* Ti4C2BiSb in P-6m2: r2SCAN meta-GGA (remark: metallic, and in good metals electrons carry most of the heat) Pugh's ratio B/G 2.77, longitudinal wave velocity 5.18 km/s, transverse acoustic velocity 2.55 km/s, mean sound speed 2.87 km/s, Debye characteristic temperature 343 K, theoretical minimum κ_L 0.92 W m⁻¹ K⁻¹
* neodymium bismuthide in Fm-3m: r²SCAN+rVV10 (remark: metallic, and in good metals electrons carry most of the heat) Pugh's ratio B/G 1.67, longitudinal wave velocity 3.44 km/s, transverse acoustic velocity 1.99 km/s, mean sound speed 2.21 km/s, Debye characteristic temperature 203 K, theoretical minimum κ_L 0.39 W m⁻¹ K⁻¹
* BaSc2F8 in C2: r2SCAN meta-GGA Pugh's ratio B/G 1.98, longitudinal wave velocity 4.57 km/s, transverse acoustic velocity 2.51 km/s, mean sound speed 2.80 km/s, Debye characteristic temperature 339 K, theoretical minimum κ_L 0.88 W m⁻¹ K⁻¹
* Sr3Ir2O9 in R-3c: r2SCAN meta-GGA Pugh's ratio B/G 4.59, longitudinal wave velocity 4.03 km/s, transverse acoustic velocity 1.66 km/s, mean sound speed 1.88 km/s, Debye characteristic temperature 237 K, theoretical minimum κ_L 0.74 W m⁻¹ K⁻¹
* α-gallium oxide in R-3c: r2SCAN meta-GGA Pugh's ratio B/G 2.27, longitudinal wave velocity 7.60 km/s, transverse acoustic velocity 4.01 km/s, mean sound speed 4.48 km/s, Debye characteristic temperature 627 K, theoretical minimum κ_L 1.9 W m⁻¹ K⁻¹ [expt.: Ga2O3 (C2/m): Debye temperature 562 K (single crystal, from elastic constants measured by resonant ultrasound spectroscopy)]
* La8NiSn2 in C2/m: r2SCAN meta-GGA (remark: metallic, and in good metals electrons carry most of the heat) Pugh's ratio B/G 2.50, longitudinal wave velocity 3.11 km/s, transverse acoustic velocity 1.59 km/s, mean sound speed 1.78 km/s, Debye characteristic temperature 168 K, theoretical minimum κ_L 0.35 W m⁻¹ K⁻¹
* Ti4Ru5Si in P4/mmm: r2SCAN meta-GGA (remark: metallic, and in good metals electrons carry most of the heat) Pugh's ratio B/G 1.95, longitudinal wave velocity 6.87 km/s, transverse acoustic velocity 3.79 km/s, mean sound speed 4.23 km/s, Debye characteristic temperature 522 K, theoretical minimum κ_L 1.4 W m⁻¹ K⁻¹
* Ca2Pt2Sn in C2/c: r2SCAN meta-GGA (remark: metallic, and in good metals electrons carry most of the heat) Pugh's ratio B/G 2.35, longitudinal wave velocity 3.82 km/s, transverse acoustic velocity 1.99 km/s, mean sound speed 2.22 km/s, Debye characteristic temperature 234 K, theoretical minimum κ_L 0.54 W m⁻¹ K⁻¹
* Na5SnP3 in P2_1/c: r2SCAN meta-GGA Pugh's ratio B/G 1.80, longitudinal wave velocity 4.61 km/s, transverse acoustic velocity 2.60 km/s, mean sound speed 2.89 km/s, Debye characteristic temperature 304 K, theoretical minimum κ_L 0.68 W m⁻¹ K⁻¹
* Sr2Ru2Si2B in C2/m: r2SCAN meta-GGA (remark: metallic, and in good metals electrons carry most of the heat) Pugh's ratio B/G 1.51, longitudinal wave velocity 4.89 km/s, transverse acoustic velocity 2.90 km/s, mean sound speed 3.21 km/s, Debye characteristic temperature 350 K, theoretical minimum κ_L 0.80 W m⁻¹ K⁻¹
* ScHfGaGe3 in Amm2: r2SCAN meta-GGA (remark: metallic, and in good metals electrons carry most of the heat) Pugh's ratio B/G 1.42, longitudinal wave velocity 4.98 km/s, transverse acoustic velocity 3.00 km/s, mean sound speed 3.32 km/s, Debye characteristic temperature 378 K, theoretical minimum κ_L 0.89 W m⁻¹ K⁻¹
* YCrSnO6 in Cc: r²SCAN+U Pugh's ratio B/G 2.34, longitudinal wave velocity 6.64 km/s, transverse acoustic velocity 3.46 km/s, mean sound speed 3.88 km/s, Debye characteristic temperature 500 K, theoretical minimum κ_L 1.4 W m⁻¹ K⁻¹